DFT results

With HSE06 hybrid DFT, we obtain for monoclinic Rb2LaYO4 [P2/m, No. 10] a calculated density of 5.226 g/cm^3, a mean NN distance of 2.494 Å, an a of 6.249 Å, a b-axis length of 3.603 Å, a cell length c of 6.855 Å and a β (conventional cell) of 107.7 deg.
Calculations on half-Heusler LuNiSb with DFT (PBEsol) yield a calculated density of 9.983 g/cm^3, a mean NN distance of 2.678 Å, an a of 6.184 Å and a mean distance between the lutetium site and the 4 closest atoms of 2.678 Å. In the lab, it shows a = 6.226 Å (295 K, powder X-ray diffraction).
With r2SCAN meta-GGA, we obtain for orthorhombic Zr3W [Immm, No. 71] a calculated density of 8.972 g/cm^3, a mean NN distance of 2.838 Å, an a of 3.434 Å, a b-axis length of 4.929 Å, a cell length c of 10.01 Å and a mean distance between the zirconium site and the 8 closest atoms of 3.085 Å.
With r2SCAN meta-GGA, we obtain for Cs4Ca4AsPSb2 [Aem2] a calculated density of 3.592 g/cm^3, a mean NN distance of 3.278 Å, an a of 10.61 Å, a b-axis length of 10.61 Å and a cell length c of 17.11 Å.
Calculations on orthorhombic Hf4CoNi3Si4 [Pmm2, No. 25] with r2SCAN meta-GGA yield a calculated density of 9.056 g/cm^3, a mean NN distance of 2.403 Å, an a of 4.090 Å, a b-axis length of 4.150 Å, a cell length c of 11.46 Å and an avg. 1NN shell distance (Hf site) of 2.776 Å.
Calculations on rhombohedral Pb5Hg2Se2Te5 [R3m, No. 160] with r2SCAN meta-GGA yield a calculated density of 8.351 g/cm^3, a mean NN distance of 3.064 Å, an a of 4.487 Å, a cell length c of 76.40 Å and a mean distance between the mercury site and the 6 closest atoms of 3.076 Å.
With r²SCAN+D3(BJ), we obtain for monoclinic C10H2Cl2O2S2 [C2/c, No. 15] a calculated density of 1.917 g/cm^3, a mean NN distance of 1.351 Å, an a of 21.30 Å, a b-axis length of 5.569 Å, a cell length c of 17.47 Å and a β (conventional cell) of 104.8 deg.
With DFT (PBEsol), we obtain for orthorhombic Na4Al3Ge [Pmm2, No. 25] a calculated density of 2.274 g/cm^3, a mean NN distance of 2.896 Å, a cell length c of 12.34 Å and a mean distance between the aluminum site and the 2 closest atoms of 2.658 Å.
Calculations on tetragonal Lu2NiAl4Si2 [I4/mmm, No. 139] with DFT (PBEsol) yield a calculated density of 6.236 g/cm^3, a mean NN distance of 2.551 Å, an a of 4.022 Å, a cell length c of 18.86 Å and a mean distance between the lutetium site and the 9 closest atoms of 2.927 Å.
Calculations on trigonal HfTaSTe3 [P3m1, No. 156] with r²SCAN+D3(BJ) yield a calculated density of 8.054 g/cm^3, a mean NN distance of 2.728 Å, an a of 3.735 Å, a cell length c of 13.21 Å and a mean distance between the hafnium site and the 6 closest atoms of 2.839 Å.
With r2SCAN meta-GGA, we obtain for Na6HgSn2 [C2/m] a calculated density of 3.706 g/cm^3, a mean NN distance of 3.033 Å, an a of 10.15 Å, a b-axis length of 5.447 Å, a cell length c of 9.407 Å and a β (conventional cell) of 97.12 deg.
With HSE06 hybrid DFT, we obtain for monoclinic Sc2GeS4 [C2/m, No. 12] a calculated density of 3.180 g/cm^3, a mean NN distance of 2.558 Å, an a of 14.02 Å, a b-axis length of 3.727 Å, a cell length c of 6.444 Å and a β (conventional cell) of 115.6 deg.
Calculations on monoclinic Cu8AgAu [P2/m, No. 10] with r2SCAN meta-GGA yield a calculated density of 10.47 g/cm^3, a mean NN distance of 2.530 Å, an a of 4.620 Å, a b-axis length of 2.663 Å, a cell length c of 10.60 Å and a β (conventional cell) of 98.54 deg.
With r2SCAN meta-GGA, we obtain for monoclinic Cr2TaZrC4 [P2/m, No. 10] (remark: not the ground state) a calculated density of 8.345 g/cm^3, a mean NN distance of 2.156 Å, an a of 5.223 Å, a b-axis length of 3.149 Å, a cell length c of 5.470 Å and a β (conventional cell) of 110.3 deg.
With r2SCAN meta-GGA, we obtain for tetragonal Pd2Cu3 [I4/mmm, No. 139] a calculated density of 10.37 g/cm^3, a mean NN distance of 2.538 Å, an a of 2.986 Å, a cell length c of 14.49 Å and a mean distance between the palladium site and the 14 closest atoms of 2.742 Å.
With rev-vdW-DF2, we obtain for monoclinic PdPbS4 [P2/m, No. 10] a calculated density of 6.227 g/cm^3, a mean NN distance of 2.484 Å, an a of 4.705 Å, a b-axis length of 3.776 Å, a cell length c of 6.634 Å and a β (conventional cell) of 90.82 deg.
Calculations on rhombohedral Mg3RhO6 [R-3, No. 148] with r2SCAN meta-GGA yield a calculated density of 4.261 g/cm^3, a mean NN distance of 1.948 Å, an a of 8.539 Å, a cell length c of 10.07 Å and a mean distance between the rhodium site and the 6 closest atoms of 1.922 Å.
Calculations on hexagonal YRu2Cu3 [P6/mmm, No. 191] with r2SCAN meta-GGA yield a calculated density of 8.757 g/cm^3, a mean NN distance of 2.576 Å, an a of 4.958 Å, a cell length c of 4.290 Å and a mean distance between the copper site and the 8 closest atoms of 2.529 Å.
With r2SCAN meta-GGA, we obtain for Au4BSi [C2/m] a calculated density of 13.23 g/cm^3, a mean NN distance of 2.195 Å, an a of 5.868 Å, a b-axis length of 6.111 Å, a cell length c of 5.992 Å and a β (conventional cell) of 105.0 deg.
Calculations on rhombohedral Li2InBiBr6 [R-3, No. 148] with DFT (PBEsol) yield a calculated density of 4.259 g/cm^3, a mean NN distance of 2.790 Å, an a of 6.911 Å, a cell length c of 23.10 Å and a mean distance between the lithium site and the 6 closest atoms of 2.752 Å.
With r2SCAN meta-GGA, we obtain for Au2GeTe3 [Imm2] a calculated density of 7.722 g/cm^3, a mean NN distance of 2.670 Å, an a of 4.504 Å, a b-axis length of 13.12 Å, a cell length c of 6.182 Å and a mean distance between the gold site and the 4 closest atoms of 2.715 Å.
With rev-vdW-DF2, we obtain for monoclinic Al4S2Se3Te [Pm, No. 6] a calculated density of 3.934 g/cm^3, a mean NN distance of 2.393 Å, an a of 6.490 Å, a b-axis length of 3.674 Å, a cell length c of 9.503 Å and a β (conventional cell) of 92.18 deg.
With DFT (PBEsol), we obtain for Cr3NiP4 [Cm] a calculated density of 5.949 g/cm^3, a mean NN distance of 2.270 Å, an a of 10.53 Å, a b-axis length of 6.128 Å, a cell length c of 7.870 Å and a β (conventional cell) of 131.9 deg.
With r2SCAN meta-GGA, we obtain for tetragonal PdSn5Sb4 [I4/mmm, No. 139] a calculated density of 7.251 g/cm^3, a mean NN distance of 2.914 Å, an a of 4.244 Å, a cell length c of 30.19 Å and a mean distance between the palladium site and the 6 closest atoms of 2.898 Å.
Calculations on HgCu2SbS4 [I-42m] with r2SCAN meta-GGA yield a calculated density of 5.450 g/cm^3, a mean NN distance of 2.367 Å, an a of 5.607 Å, a cell length c of 11.20 Å and a mean distance between the mercury site and the 4 closest atoms of 2.579 Å.
Calculations on triclinic C18H10S4 [P-1, No. 2] with r²SCAN+D3(BJ) yield a calculated density of 1.556 g/cm^3, a mean NN distance of 1.239 Å, an a of 6.904 Å, a b-axis length of 7.378 Å, a cell length c of 7.901 Å and an avg. 1NN shell distance (S site) of 1.714 Å.
With DFT (PBEsol), we obtain for tetragonal MoIr5Si4 [P4/mmm, No. 123] a calculated density of 14.59 g/cm^3, a mean NN distance of 2.570 Å, an a of 2.787 Å, a cell length c of 17.13 Å and an avg. 1NN shell distance (Ir site) of 2.666 Å.
With r2SCAN meta-GGA, we obtain for Ga2Al2N3As [Cm] a calculated density of 4.782 g/cm^3, a mean NN distance of 1.993 Å, an a of 12.48 Å, a b-axis length of 3.335 Å, a cell length c of 5.823 Å and a β (conventional cell) of 117.2 deg.
With r2SCAN meta-GGA, we obtain for monoclinic V2Mo2O7 [C2/m, No. 12] a calculated density of 4.974 g/cm^3, a mean NN distance of 1.924 Å, an a of 5.907 Å, a b-axis length of 8.632 Å, a cell length c of 5.426 Å and a β (conventional cell) of 101.6 deg.
With r2SCAN meta-GGA, we obtain for monoclinic Zr3Pd2Ni2Bi2As2 [Pm, No. 6] a calculated density of 9.246 g/cm^3, a mean NN distance of 2.579 Å, an a of 6.866 Å, a b-axis length of 3.958 Å, a cell length c of 7.756 Å and a β (conventional cell) of 93.18 deg.
With r2SCAN meta-GGA, we obtain for cubic Mo2AuSe4 [Fd-3m, No. 227] (remark: not the ground state) a calculated density of 7.227 g/cm^3, a mean NN distance of 2.574 Å, an a of 10.90 Å and a mean distance between the molybdenum site and the 6 closest atoms of 2.617 Å.
Calculations on rhombohedral CrAs2Se6 [R3, No. 146] with r²SCAN+rVV10 yield a calculated density of 4.870 g/cm^3, a mean NN distance of 2.363 Å, an a of 6.290 Å, a cell length c of 20.17 Å and a mean distance between the arsenic site and the 4 closest atoms of 2.361 Å.